Computed values

compound  space group  case  theory  remark  result  expt.
MgRuB  Pnma  (101) surface, slab: large  r2SCAN  -  Cl adsorption energy (r2SCAN) -2.13 eV; *OH adsorption energy ΔE from r2SCAN -1.83 eV; difference in adsorption energy (Cl minus OH) at the r2SCAN level -0.301 eV  -
Sn2U  No. 65  -  r2SCAN  -  bulk modulus 65 GPa  -
AlSiCN  P3m1  interstitial Ne  the study of a defect (r²SCAN, against HSE06's band edges)  -  formation energy of the defect with the Fermi level at mid-gap, under growth conditions that favour it 5.07 eV; ΔEf of the interstitial (EF at mid-gap, μ of the pure element) 5.07 eV  -
Si3Sr5  No. 140  -  r2SCAN  -  V/N 32.4 A^3/atom  volume 32.17 Å³/atom (298 K, diffraction)
Ba2Ge4Ni5  No. 12  -  r2SCAN  -  elongation of the equilibrium crystal shape 1.09; Wulff shape flatness 1.74; percentage of total facet area from the dominant form in the equilibrium morphology 43 %; area-averaged γ of the equilibrium crystal shape (ECS) 0.81 J m⁻²; formation energy ΔEf for a 5 nm crystallite -0.339 eV/atom; Wadell sphericity of the Wulff polyhedron 0.86  -
AsBi3Te3  No. 160  -  r²SCAN+rVV10  -  calculated electronic band gap 0.11 eV  -
F12Li2Mn5  No. 14  -  r²SCAN+U  -  ρ 3.62 g cm⁻³; ΔE vs. competing phases 19 meV per atom  -
IrRu2  No. 63  -  r2SCAN  -  V/N 13.7 A^3/atom  -
CuPt-ordered GaAlAs2  R3m  -  HSE06 with spin-orbit coupling  -  calculated electronic band gap 1.60 eV  -
As8CrIn7S32  No. 5  -  r²SCAN+rVV10  -  ΔHf -0.30 eV/atom  -
PbTe4Y2  No. 62  -  r²SCAN+rVV10  -  net magnetization 0.00 μB/atom  -
O4Pd3Tl  No. 225  -  HSE06  -  calculated direct band gap 2.73 eV; calculated electronic band gap Eg with SOC included 1.97 eV  -
PbSe3Te  No. 62  -  r²SCAN+rVV10  -  bulk modulus 31 GPa  -
InAsSe  C2/m  -  optB86b-vdW  -  ΔHf -0.27 eV/atom  -
InNY2  No. 63  -  r2SCAN  the magnetic order is undecided  maximum local magnetic moment 0.09 μ_B; volume magnetization μ0M 0.09 T; magnitude of the spin polarization at the Fermi level 4 %  -
BaCu9Ge4  No. 140  -  r2SCAN  -  ρ 8.10 g cm⁻³; ΔE vs. competing phases -15 meV per atom; atomization energy per atom 3.92 eV/atom; density of states at the Fermi level 0.18 per eV per atom  -
BiPd3  No. 51  -  r²SCAN+rVV10  -  elastic shear modulus 33 GPa; Young's modulus E 92 GPa  -
As3PSi2Zn2  No. 5  -  r²SCAN+rVV10  -  ΔHf -0.30 eV/atom  -
Ba7O32W8Zn  No. 1  -  r2SCAN  -  ρ 6.30 g cm⁻³; ΔE vs. competing phases 31 meV per atom; atomization energy per atom 6.30 eV/atom  -
Cu2MoO5  No. 12  -  HSE06  -  ΔHf -1.32 eV/atom  -
Cu2GeS2Se2Zn  No. 31  -  HSE06  -  calculated electronic band gap 1.52 eV  Cu2GeS2Se2Zn (alloy, I-4): band gap 1.69 eV (film, external quantum efficiency edge)
MgO8P2Ti  No. 26  -  r²SCAN+U  -  ρ 3.15 g cm⁻³; ΔE vs. competing phases 42 meV per atom  -
Ag2GeTe4Zn  No. 82  -  r2SCAN  -  high-frequency dielectric constant ε∞ (r2SCAN) 11.82  -
Li2MgPb  Fm-3m  -  r²SCAN+rVV10  -  elastic shear modulus 22 GPa; Young's modulus E 55 GPa  -